Q: What does GGA-PBEsol give for rock-salt SrS (+0.75% isotropic strain within the (001) plane)?
A: The Poisson's ratio ν<sub>H</sub> in the Hill approximation is 0.226, the polycrystalline P-wave velocity is 5.084 km/s, the polycrystalline shear wave velocity is 3.024 km/s and the Debye temperature derived from elastic moduli is 332.6 K.

Q: What does GGA-PBEsol give for Y3PbS4 (Pm-3m)?
A: The calculated electronic band gap is 0.0 eV.

Q: What does GGA-PBEsol give for Nb<sub>2</sub>TaTi (P4mm) (cell parameters taken from TiTaW<sub>2</sub>)?
A: The density of states within about 0.2 eV of the Fermi energy is 1.516 states/eV per atom, the avg. Fermi velocity v<sub>F</sub> is 4.118 10⁵ m/s, the direction-averaged Drude plasma frequency is 7.440 eV, the bare in-plane plasma frequency ω<sub>p</sub>,ab is 7.770 eV, the c-axis Drude plasma frequency is 6.732 eV and the orientationally averaged ρλ figure of merit is 4.535 10⁻¹⁶ Ω m².

Task: estimate the GGA-PBEsol result for Al<sub>3</sub>Ti (I4/mmm) (cell parameters taken from VAl<sub>3</sub>).
Answer: resistivity ρ at 300 K 8 μΩ cm
Experiment gives Al3Ti (I4/mmm) a resistivity of 20 μΩ cm (film, approximate value).

Task: estimate the GGA-PBEsol result for L12 Rh<sub>3</sub>Nb.
Answer: V/N 14 A^3/atom
In the lab, Rh3Nb (Pm-3m) shows a volume of 14.34 Å³/atom (diffraction).

Task: estimate the DFT-LDA result for NbHfCN (P3m1).
Answer: density of states within about 0.2 eV of the Fermi energy 0.173 states/eV per atom and avg. Fermi velocity v<sub>F</sub> 4.900 10⁵ m/s

Task: estimate the GGA-PBEsol result for zinc-blende ZnS (F-43m) (+1.5% biaxial strain in the (001) plane).
Answer: minimum optical phonon frequency ω<sub>min</sub> at the Γ point (imaginary modes negative) 272.4 cm^-1, average lattice thermal conductivity at 300 K 41.31 W/m-K, basal-plane (⊥ c) lattice thermal conductivity at T = 300 K 41.78 W/m-K, lattice thermal conductivity parallel to c (300 K) 40.37 W/m-K and isotropic average of the lattice thermal conductivity tensor at 300 K in the absence of isotopic disorder 47.16 W/m-K
Experimentally, unstrained ZnS (F-43m) has a thermal conductivity of 27 W/(m K) (300 K). Experimentally, unstrained ZnS (zincblende, F-43m) has a thermal conductivity of 26.4 W/(m K) (273 K, mineral).

Q: What does HSE06@PBE give for cubic BAs (F-43m) (+1.2% uniaxial strain parallel to [111])?
A: The calculated electronic band gap is 1.8 eV.
In experiments on unstrained BAs (F-43m), the band gap is 1.8 eV (approximate value).

Task: estimate the GGA-PBEsol result for alpha-NiS (P63/mmc).
Answer: E<sub>f</sub> -0.4 eV atom⁻¹
As measured, it has a formation enthalpy of -92.8 kJ/mol (NiAs type, 298 K).

Q: What does PBE0 give for zinc-blende HgSe (F-43m) (pressurized to 4 GPa) (remark: doubtful: the k-mesh, or the interpolation on it, may be too coarse)?
A: The calculated electronic band gap is 0.5 eV.
Measurements on HgSe (F-43m) at ambient pressure find a band gap of 0.0 eV (zero-gap material).

Task: estimate the GGA-PBEsol result for zinc-blende ZnSe (F-43m) (-2% biaxial strain in the (001) plane).
Answer: V/N 22 A^3/atom
Experimentally, unstrained ZnSe (F-43m) has a volume of 22.55 Å³/atom (diffraction).

Q: What does rev-vdW-DF2 give for YTlS<sub>2</sub> (R-3m)?
A: The V/N is 26 A^3/atom.